Simulation summary

1. A15 AuTa₃ (space group Pm3̄n, No. 223): EAM (force field) volume 18.9 Å³ per atom [expt.: volume = 17.78 Å³/atom (diffraction)]
2. Cd₄SSeTe₂ (space group I4̄, No. 82): TM (remark: doubtful: it includes the strain energy of another functional's geometry) formation energy -0.43 eV per atom
3. FeNb₂ (space group I4/mmm, No. 139): LDA net magnetic moment 0.17 μB per atom
4. RuPdBaSi₂ (space group I4̄m2, No. 119): r2SCAN density of states within about 0.4 eV of the Fermi level 0.328 states/eV per atom
5. WNi₄CoFe₂ (space group P4/mmm, No. 123), 1 + 1 superlattice: PBEsol density 11.07 g/cm³, mean distance to the nearest neighbour 2.467 Å, lattice constant a 3.489 Å, lattice constant c 7.263 Å, mean distance from W to its 12 nearest neighbours 2.519 Å, mean distance from Co to its 12 nearest neighbours 2.483 Å
6. PbSnCo₂Mn₂Zr₂ (space group P4̄m2, No. 115), 1 + 1 superlattice: r²SCAN+rVV10 (remark: not the ground state; doubtful: the cells may be in different spin or electronic states, so their differences needn't come from the stated change) net magnetic moment 1.12 μB per atom
7. CdMgAt₄ (space group P222₁, No. 17), 4 + 4 superlattice: DSH computed band gap 3.74 eV
8. MoRh2Al3 (space group P4/mmm): SevenNet-l3i5 (machine-learned potential) (remark: doubtful: it relaxed to a cell whose proportions differ from the given one's by over 8%) volume 14.1 Å³ per atom
9. Pt₃Rb₂Se₄ (space group Fmmm, No. 69): WC (remark: doubtful: it includes the strain energy of another functional's geometry) formation energy -0.65 eV per atom
10. Gd₂SbO₂ (space group I4/mmm, No. 139): PBEsol+SOC density of states within about 0.4 eV of the Fermi level 0.158 states/eV per atom, largest spin moment on one atom 6.727 μB, largest orbital moment on one atom, in size 0.026 μB
11. MgZnS2 (space group P3m1), 3 + 3 superlattice: mTASK hole mass (harmonic mean over directions) 0.722 m_e
12. NiCsS₂ (space group R3̄m, No. 166): HISS volume 22.3 Å³ per atom